O<sub>12</sub>Rb<sub>2</sub>VW<sub>3</sub> (Cm, no. 8) was studied in PBE+U, where its unit-cell edge length a equals 12.61 Å, its lattice parameter b equals 7.384 Å, its c equals 7.249 Å and its β (conventional cell) equals 124.4 °.
Within GGA-PBEsol, a nanosheet of WReS$_3$Se is found to have a DOS within ~0.2 eV of E<sub>F</sub> of 0.479 states/eV per atom.
Sc$_3$GaCdZnO$_8$ (R3m) was studied in GGA-PBEsol (remark: doubtful), where its direction-averaged hole mass m<sub>h</sub> (harmonic mean) equals 1.498 mₑ.
Within PBE+SOC, an ultrathin sheet of SSeZr is found to have an electron affinity χ of 5.29 eV.
AuO<sub>4</sub>Y<sub>2</sub> (I4/mmm, no. 139) was studied in WC (remark: without LO-TO splitting), where its highest Γ-point phonon frequency equals 724 cm^-1.
Within PBE+D3(BJ), CdTe (cadmium telluride) (under uniaxial strain of -1% in the [111] direction) is found to have an average volume per atom of 34.9 Å³/atom. Experiment gives unstrained CdTe (F-43m) a volume of 34.01 Å³/atom (diffraction).
Within GGA-PBE, TaW2Mo (P2/m) (+2% uniaxial strain along [010]) is found to have an average volume per atom of 16.5 Å³/atom.
Ge<sub>3</sub>Si<sub>8</sub>Sn (P3m1, no. 156) (-2.4% isotropic strain within the (0001) plane) was studied in GGA-PBEsol, where its E<sub>strain</sub> equals 15.62 meV/atom and its mean in-plane stress σ<sub>∥</sub> (positive = tensile) equals -4.957 GPa.
Zr2CN (R-3m) was studied in LDA (VWN), where its mean Fermi velocity ⟨v<sub>F</sub>⟩ equals 8.186 10⁵ m/s.
Within SevenNet-0 (machine-learned potential), Al<sub>2</sub>F<sub>2</sub>MgN<sub>2</sub> (F-43m, no. 216) is found to have an elastic stiffness coefficient c<sub>11</sub> of -82.29 GPa, an elastic stiffness coefficient c<sub>12</sub> of 178.7 GPa and an elastic stiffness coefficient c<sub>44</sub> of 34.49 GPa.
A sheet of BiIn2SbTe6 (+1% uniaxial strain along a shortest lattice vector) was studied in MACE-MPA-0 (machine-learned potential), where its E<sub>strain</sub> equals 0.458 meV/atom and its 2D uniaxial stress σ (positive in tension) equals 0.446 N/m.
Ge<sub>7</sub>Si<sub>6</sub>Sn (R3m, no. 160) was studied in PET-MAD-S 1.6 (machine-learned potential), where its K<sub>0</sub> equals 73 GPa.